Simulation summary

| compound | space group | experimental value | functional | cell parameter a [Å] | length of lattice vector b [Å] | lattice constant c [Å] | density [g/cc] | mean NN distance [Å] | shortest interatomic distance [Å] |
|---|---|---|---|---|---|---|---|---|---|
| orthorhombic Ca₃PbH₂ | Cmcm, #63 | a = 8.937, b = 11.47, c = 5.255 Å (296 K, diffraction, on the paper's own axes) | DFT-r2SCAN | 8.896 | 11.43 | 5.271 | 4.083 | 2.423 | 2.238 |